PBEsol run on AlIn4P3Sb2 (#8), substitutional silicon on the antimony site (Si_Sb) (next to 3 Al and 1 In), substitution level 1/6 finished: lattice parameter a = 7.340 angstrom, b = 4.245 angstrom, cell parameter along the c axis = 17.68 angstrom, ⟨d⟩ from the doped site to its 4 NNs = 2.471 angstrom, volume change per atom = -1.967 %
PBE run on θ-aluminum(III) oxide finished: lattice parameter a = 11.94 angstrom, b = 2.941 angstrom, cell parameter along the c axis = 5.671 angstrom, crystal density = 3.507 g cm⁻³, ⟨dNN⟩ = 1.803 angstrom, conventional unit cell angle β = 104.0 deg; vs observed: a = 11.795, b = 2.91, c = 5.621 Å (powder, diffraction structure refinement, on the paper's own axes), density 3.56 g/cm³ (θ, 293 K)
PBE run on CdHfO3 (cadmium hafnate) (#12) finished: lattice parameter a = 12.21 angstrom, b = 3.282 angstrom, cell parameter along the c axis = 7.382 angstrom, crystal density = 7.957 g cm⁻³, ⟨dNN⟩ = 2.078 angstrom, conventional unit cell angle β = 107.1 deg
PBE run on γ′-tetracobalt nitride finished: lattice parameter a = 3.721 angstrom, crystal density = 8.049 g cm⁻³, ⟨dNN⟩ = 2.015 angstrom, mean Co–neighbor distance (2 nearest neighbors) = 2.053 angstrom; vs observed: a = 3.738 Å
PBEsol run on NaZn13 (#226) finished: lattice parameter a = 12.00 angstrom; vs observed: a = 12.273 Å
PBEsol run on Pt2Si3 (P63/mmc) finished: lattice parameter a = 3.903 angstrom, cell parameter along the c axis = 11.97 angstrom, crystal density = 9.973 g cm⁻³, ⟨dNN⟩ = 2.456 angstrom, shortest interatomic contact = 2.413 angstrom; vs observed: Pt2Si3 (P63/mmc): a = 3.841, c = 11.924 Å (film, X-ray diffraction)
r2SCAN run on IrLaSi3 (#107) finished: lattice parameter a = 4.287 angstrom, cell parameter along the c axis = 9.866 angstrom; vs observed: a = 4.278, c = 9.83 Å (diffraction)
PBE run on HNaO4Te (#14), substitutional mercury on the sodium site (Hg_Na), substitution level 1/4 finished: lattice parameter a = 5.616 angstrom, b = 8.397 angstrom, cell parameter along the c axis = 9.453 angstrom, ⟨d⟩ from the doped site to its 6 NNs = 2.463 angstrom, volume change per atom = 0.865 %
PBEsol run on Hf2N4TiZr (#65), substitutional oxygen on the nitrogen site (O_N) (next to 4 Hf, 1 Ti and 1 Zr), 6.25% O doping finished: lattice parameter a = 6.281 angstrom, b = 8.890 angstrom, cell parameter along the c axis = 3.145 angstrom, ⟨d⟩ from the doped site to its 6 NNs = 2.286 angstrom, volume change per atom = 0.038 %
PBE run on Ba4KOSb3 (#69), substitutional yttrium on the barium site (Y_Ba), substitution level 1/16 finished: lattice parameter a = 12.70 angstrom, b = 12.56 angstrom, cell parameter along the c axis = 16.42 angstrom, avg. dopant–NN distance = 2.087 angstrom, volume change per atom = -1.952 %
PBEsol run on FeNi (#187) finished: lattice parameter a = 2.471 angstrom, cell parameter along the c axis = 4.058 angstrom
PBE+D3(BJ) run on InGa3Te4 (P3m1) finished: lattice parameter a = 4.126 angstrom, cell parameter along the c axis = 16.89 angstrom
rev-vdW-DF2 run on VSnSe4 (P2/m), Br substituting for Se (next to 2 Sn and 1 V), 6.25% Br (remark: doubtful: the cells may differ in a second way, such as a distortion that only some of them made, so their differences needn't come from the stated change) finished: lattice parameter a = 5.887 angstrom, b = 3.632 angstrom, cell parameter along the c axis = 6.706 angstrom, volume change per atom = 3.358 %
PBE run on AlAsInP (#25), substitutional sulfur on the phosphorus site (S_P), 25% S-doped, -1.5% (001) epitaxial strain ({001} in tetragonal indexing) finished: lattice parameter a = 4.044 angstrom, b = 4.072 angstrom, cell parameter along the c axis = 5.994 angstrom, ⟨d⟩ from the doped site to its 4 NNs = 2.555 angstrom, volume change per atom = 1.063 %
r2SCAN run on Al2AsIn2N3 (#6), substitutional oxygen on the nitrogen site (O_N) (site 1 of 3), 16.7% O doping finished: lattice parameter a = 5.518 angstrom, b = 3.527 angstrom, cell parameter along the c axis = 6.420 angstrom, ⟨d⟩ from the doped site to its 2 NNs = 1.803 angstrom, volume change per atom = 1.435 %
r2SCAN run on As2Ga5InSb4 (#156) finished: lattice parameter a = 4.286 angstrom, cell parameter along the c axis = 21.00 angstrom
r2SCAN run on Hf2N6NbZr3 (#10) finished: lattice parameter a = 5.586 angstrom, b = 3.204 angstrom, cell parameter along the c axis = 7.830 angstrom
PBE run on face-centered cubic copper, substitutional silver atom (Ag_Cu), substitution level 1/27 finished: lattice parameter a = 3.655 angstrom, ⟨d⟩ from the doped site to its 12 NNs = 2.627 angstrom, volume change per atom = 1.923 %
PBEsol run on CCr2NNb2 (#99), substitutional chlorine on the nitrogen site (Cl_N), substitution level 1/4 finished: lattice parameter a = 3.081 angstrom, cell parameter along the c axis = 7.299 angstrom, ⟨d⟩ from the doped site to its 6 NNs = 2.353 angstrom, volume change per atom = 3.977 %
LDA run on PtPdGeSi (Pm) finished: lattice parameter a = 5.650 angstrom, b = 3.544 angstrom, cell parameter along the c axis = 6.015 angstrom
PBE+D3(BJ) run on Mo2ReS8Ti (#25) finished: lattice parameter a = 3.186 angstrom, b = 11.67 angstrom, cell parameter along the c axis = 5.524 angstrom, crystal density = 5.520 g cm⁻³, ⟨dNN⟩ = 2.390 angstrom, mean Mo–neighbor distance (6 nearest neighbors) = 2.403 angstrom
r2SCAN run on GeSi5N8 (Pm) finished: lattice parameter a = 7.659 angstrom, b = 2.933 angstrom, cell parameter along the c axis = 7.685 angstrom
PBEsol run on Si2Tc2Th (#139), (001) biaxial strain ε∥ = +1.6%, ordered-cell indexing finished: lattice parameter a = 4.259 angstrom, cell parameter along the c axis = 9.634 angstrom
PBE run on ZrWC (P3m1), Mn substituting for Zr, 1 in 9 finished: lattice parameter a = 3.119 angstrom, cell parameter along the c axis = 5.040 angstrom, ⟨d⟩ from the doped site to its 3 NNs = 2.156 angstrom, volume change per atom = -2.166 %